Simulation summary

TaWMo3 [I4mm] by SevenNet-0 (machine-learned potential) => minimum optical phonon frequency ω_min at the Γ point (imaginary modes negative) 65.58 1/cm
Y6Pd2LiAg3 [I4mm, tetragonal] by MACE-MPA-0 (machine-learned potential) => cell volume per atom 23.6 Å3/atom
InGa4Sb5 [R3m, rhombohedral], +2.4% (0001) biaxial strain by DFT (PBEsol) => cell volume per atom 30.8 Å3/atom
Ti6PtAl [Pm-3, cubic] by HSE06 hybrid DFT => cell volume per atom 16.2 Å3/atom
Sr3SeTe2 [P-3m1, trigonal] by r2SCAN meta-GGA => hole effective mass (harmonic mean over directions) 0.429 m0
CsCl-type CoFe, +1.2% (110) biaxial strain by MACE-MPA-0 (machine-learned potential) (remark: without LO-TO splitting) => ω_max(Γ) 226 1/cm
Be3ZnSeTe3 [Pm, monoclinic] by DFT (PBEsol) => cell volume per atom 22.1 Å3/atom
GePb2Te3 [P-3m1, trigonal] by vdW-DF3-opt1 => cell volume per atom 31.2 Å3/atom
FrCuO2 [Cmcm, orthorhombic] by mTASK (remark: doubtful) => conduction-band effective mass 1.75 m0
TiRu4Al3 [P4/mmm, tetragonal] by HSE06 hybrid DFT => density of states within about 0.2 eV of the Fermi energy 0.543 states/eV per atom
La2AsSb [P4/mmm, tetragonal] by r²SCAN+rVV10 => density of states within about 0.2 eV of the Fermi energy 0.062 states/eV per atom
LuAsO4 [I41/a, tetragonal] by HSE06 hybrid DFT => cell volume per atom 11.3 Å3/atom; vs lab value: LuAsO4 (I41/amd): volume = 12.53 Å³/atom (diffraction)